Calculated properties

We ran r²SCAN+rVV10 on monoclinic Tl2PaTe3 in C2/m and found that its highest spin moment in any atom-centred sphere is 1.08 Bohr magnetons.

When orthorhombic V3P2 in Pnma is calculated with r2SCAN, the highest spin moment in any atom-centred sphere is 0.49 Bohr magnetons.

When RbMnTiSe3 in P21/m is calculated with r²SCAN+rVV10, the highest spin moment in any atom-centred sphere is 3.93 Bohr magnetons.

When monoclinic MnPt3Zn in C2/c is calculated with r2SCAN, the highest spin moment in any atom-centred sphere is 3.96 Bohr magnetons.

When triclinic Ca2Fe3O8 in P-1 is calculated with r²SCAN+U, the highest spin moment in any atom-centred sphere is 3.63 Bohr magnetons.

When Cr4Rh5Ir4 in I4/m is calculated with r2SCAN, the highest spin moment in any atom-centred sphere is 2.65 Bohr magnetons and the stabilization energy of the best altermagnetic state over the best competing magnetic state is -149 meV per magnetic atom.

We ran r²SCAN+U+rVV10 on double perovskite cesium sodium iron chloride and found that its highest spin moment in any atom-centred sphere is 4.09 Bohr magnetons. As measured, it has an ordered moment of 3.4 μB (for Fe, 1.5 K, neutron powder diffraction).

When tetragonal MnAl2Te4 in I-4 is calculated with r²SCAN+rVV10, the highest spin moment in any atom-centred sphere is 4.38 Bohr magnetons.

We ran r²SCAN+U on SrCoO3 in Pna21 and found that its highest spin moment in any atom-centred sphere is 0.93 Bohr magnetons, its average spin splitting within 1 eV below the valence band maximum is 0.021 eV, its mean spin splitting ⟨ΔEs⟩ of the empty bands (lowest 1 eV) is 0.013 eV and its stabilization energy of the best altermagnetic state over the best competing magnetic state is -0.1 meV per magnetic atom. When SrCoO3 (cubic perovskite, Pm-3m) is measured, the ordered moment is 2.5 μB (single crystal, for Co, high-pressure synthesis).

When trigonal LiTlOsCl6 in P-31c is calculated with r²SCAN+rVV10, the highest spin moment in any atom-centred sphere is 1.16 Bohr magnetons.

We ran r2SCAN on trigonal V3Ni4Ga2 in P-3m1 and found that its highest spin moment in any atom-centred sphere is 0.81 Bohr magnetons.

We ran r2SCAN on tetragonal ScIn in P4/mmm and found that its highest spin moment in any atom-centred sphere is 0.40 Bohr magnetons.

We ran r2SCAN on tetragonal MnGa4Al in I4/mcm and found that its highest spin moment in any atom-centred sphere is 2.76 Bohr magnetons.

We ran r2SCAN on CsCmO2 in P63/mmc and found that its highest spin moment in any atom-centred sphere is 6.43 Bohr magnetons and its stabilization energy of the best altermagnetic state over the best competing magnetic state is -21 meV per magnetic atom.

When tetragonal VFe4Pt5 in P4/mmm is calculated with r2SCAN, the highest spin moment in any atom-centred sphere is 3.28 Bohr magnetons.

When rhombohedral AgZnF6 in R-3 is calculated with r2SCAN, the highest spin moment in any atom-centred sphere is 0.40 Bohr magnetons.

When LiTlFe2Cl8 in C2/m is calculated with r²SCAN+U+rVV10, the highest spin moment in any atom-centred sphere is 3.89 Bohr magnetons.

We ran r²SCAN+U on Ba2La3Cr3Ti2O15 in Cmmm and found that its highest spin moment in any atom-centred sphere is 2.33 Bohr magnetons.

When hexagonal Ba3InRh2O9 in P6_3/mmc is calculated with r2SCAN, the highest spin moment in any atom-centred sphere is 0.72 Bohr magnetons.

We ran r²SCAN+U on cubic Rb2NpPuO6 in Fm-3m and found that its highest spin moment in any atom-centred sphere is 3.53 Bohr magnetons.

We ran r2SCAN on tetragonal BaMnPdAs2 in I-4m2 and found that its highest spin moment in any atom-centred sphere is 3.82 Bohr magnetons.

We ran r2SCAN on trigonal Ba3ScRu2O9 in P-3m1 and found that its highest spin moment in any atom-centred sphere is 1.29 Bohr magnetons.

When rhombohedral YSc2Hf in R3m is calculated with r2SCAN, the highest spin moment in any atom-centred sphere is 0.43 Bohr magnetons.

When monoclinic K3Ac2NpTe6 in C2/m is calculated with r²SCAN+rVV10, the highest spin moment in any atom-centred sphere is 3.87 Bohr magnetons.